First-principles data

When the Fe-Co-Ga compound FeCo₆Ga₅ [Cmmm] is calculated with DFT (r2SCAN), the max. atomic moment is 3.06 μB, the μ_0M_s is 0.00 T, the absolute spin polarisation at the Fermi level is 0.00 % and the E(lowest non-FM order) − E(FM) is -15 meV per magnetic atom.
When K₂Sn₂O₃ (potassium tin oxide) [I2₁3] is calculated with r²SCAN+rVV10, the atomic volume is 20.3 Å³ per atom. In the lab, K2Sn2O3 (R-3m) shows a volume of 21.28 Å³/atom (diffraction).
When GdNi₂B₂ (gadolinium nickel boride) [I4/mmm] is calculated with DFT (r2SCAN), the atomic volume is 12.1 Å³ per atom.
We ran G0W0@r²SCAN on Na₂H₂P₂O₇·6H₂O [C2/c] and found that its calculated smallest direct gap from G0W0 with spin-orbit coupling is 9.31 eV and its lowest direct bandgap relative to the fundamental bandgap (one-shot GW with spin-orbit interaction) is 0.00 eV.
When CaCo2Ge2 [I4/mmm] is calculated with the RPA on formation and cohesion (on r²SCAN's orbitals), the cohesive energy in the random-phase approximation is 3.96 eV per atom.
When the La-Ni-Ga compound La₃Ni₄Ga₄ [I4̄3m] is calculated with DFT (r2SCAN), the max. atomic moment is 0.25 μB, the μ_0M_s is 0.07 T, the absolute spin polarisation at the Fermi level is 66 % and the E(lowest non-FM order) − E(FM) is 7 meV per magnetic atom.
When Sc3CrC4 [Immm] is calculated with DFT (r2SCAN), the max. atomic moment is 2.26 μB, the μ_0M_s is 0.00 T, the absolute spin polarisation at the Fermi level is 0.00 % and the E(lowest non-FM order) − E(FM) is -272 meV per magnetic atom.
When Tl₂HgSnTe₄ (thallium mercury tin telluride) [I4̄2m] is calculated with AMSET (on r²SCAN's bands), the μ_e in the photovoltaic cell is 188.1 cm2/V·s and the μ_p in the cell is 26.5 cm2/V·s.
When C₄N₄S₃ [P2₁/m] is calculated with r²SCAN+rVV10, the mass per unit volume is 2.10 g/cm3, the signed distance to the hull of all other phases (positive above) is 312 meV per atom and the E_coh is 5.09 eV per atom.
When the (201̄) face of Ag-Au-In compound Ag₂Au₂In [C2/c] is calculated with DFT (r2SCAN), the E_vac − E_F is 4.64 eV.
We ran DFT (r2SCAN) on Fe₅B (iron boride) [P6̄m2] and found that its max. atomic moment is 3.00 μB, its μ_0M_s is 2.27 T, its absolute spin polarisation at the Fermi level is 57 % and its E(lowest non-FM order) − E(FM) is 29 meV per magnetic atom.
When a (001)-oriented D022 tantalum trialuminide surface is calculated with DFT (r2SCAN), the specific surface energy is 2.22 J/m2.
When Na₂Sn₂Se₃ (sodium tin selenide) [I2₁3] is calculated with r²SCAN+rVV10, the magnetization M is 0.00 μB/atom.
We ran hybrid DFT (HSE06) on Hf2MoO6 [P-1] and found that its magnetization M is 0.00 μB/atom.
We ran r²SCAN+U on RbFeIO₆ [P312] and found that its formation enthalpy is -1.03 eV per atom.
When D023 MnPd₃ [I4/mmm] is calculated with DFT (r2SCAN), the mass per unit volume is 10.44 g/cm3, the signed distance to the hull of all other phases (positive above) is -4 meV per atom, the E_coh is 4.24 eV per atom and the electronic density of states at the Fermi level N(E_F) is 0.77 per eV per atom.
We ran r²SCAN+rVV10 on Cd₂Ge₂As₃P [C2] and found that its mass per unit volume is 5.37 g/cm3, its signed distance to the hull of all other phases (positive above) is 2 meV per atom and its E_coh is 3.08 eV per atom.
When BiMoO₄ (bismuth molybdenum oxide) [P1̄] is calculated with DFT (r2SCAN), the mass per unit volume is 7.21 g/cm3, the signed distance to the hull of all other phases (positive above) is 88 meV per atom and the E_coh is 4.96 eV per atom.
When the (110) face of Hf-Zn-Sn compound HfZn₂Sn [P4/mmm] is calculated with DFT (r2SCAN), the E_vac − E_F is 3.99 eV.
We ran G0W0@r²SCAN, before the exciton on Ca₂ZrTiGe₂O₁₀ [P1̄] and found that its calculated G₀W₀ quasiparticle gap (excitonic effects neglected) is 5.57 eV.
When the (013) surface of Fe3GaAl2 [Pmmm] is calculated with DFT (r2SCAN), the E_vac − E_F is 4.55 eV.
We ran diffusion Monte Carlo on cohesion (with LDA's fixed nodes, against r²SCAN) on MgAl₂S₄ (magnesium thioaluminate) [Fd3̄m] and found that its cohesive energy correction ΔE_coh from diffusion quantum Monte Carlo is -0.04 eV per atom.
When the Cu-Be-Al compound CuBe₄Al [F4̄3m] is calculated with DFT (r2SCAN), the atomic volume is 9.5 Å³ per atom.
We ran r²SCAN+rVV10 on RbGeBr3 [Pna21] and found that its atomic volume is 33.9 Å³ per atom. In the lab, it shows a volume of 34.80 Å³/atom (diffraction).